Relaxed structures from a DFT study of interstitial N in As2Se3 (C2/m)

They can include metastable forms and reference structures, such as a clean host or a free molecule. Learned potentials proposed many of the starting structures, and made any amorphous part.

A periodic cell (As20NSe30, charge -1), relaxed in r2SCAN+rVV10 with forces of up to 0.13 eV/Å left:
51
Lattice="-0.8078 0 9.4708 6.8407 -9.333 0.0162 6.8407 9.333 0.0162" pbc="T T T"
Se 4.995 -5.586 0.327
Se 4.921 -1.754 0.287
Se 11.837 0.001 0.282
Se 4.921 1.757 0.286
Se 4.998 5.588 0.324
N 2.004 0.004 0.661
As 9.507 0.001 1.237
As 9.522 -3.79 1.349
As 9.517 3.797 1.35
As 2.644 -1.621 1.44
As 2.643 1.631 1.437
Se 7.083 0.001 2.714
Se 7.067 -3.781 2.751
Se 7.062 3.782 2.754
Se 7.039 -7.483 2.897
Se 7.037 7.486 2.896
Se 10.285 -1.868 3.16
Se 10.284 1.868 3.16
Se 3.479 -3.749 3.269
Se 3.43 0.001 3.336
Se 3.481 3.75 3.274
As 8.075 -1.877 4.076
As 8.073 1.875 4.077
As 8.071 -5.575 4.172
As 1.149 0.001 4.246
As 8.069 5.577 4.169
As 4.673 -5.564 5.286
As 4.672 5.563 5.284
As 5.087 -1.914 5.361
As 5.083 1.915 5.363
As 11.672 0.001 5.463
Se 2.787 -1.878 6.15
Se 2.784 1.875 6.152
Se 9.332 -3.735 6.307
Se 9.412 0 6.271
Se 9.333 3.739 6.309
Se 5.761 -7.412 6.739
Se 5.85 -3.802 6.703
Se 6.01 -0.002 6.696
Se 5.848 3.802 6.704
Se 5.759 7.412 6.739
As 3.352 -0.004 7.84
As 10.159 -1.9 8.156
As 10.158 1.9 8.155
As 3.292 -3.648 8.286
Se 0.902 -0.004 8.334
As 3.295 3.644 8.284
Se 7.837 -5.691 9.201
Se 7.833 -1.908 9.183
Se 7.833 1.903 9.183
Se 7.834 5.686 9.201
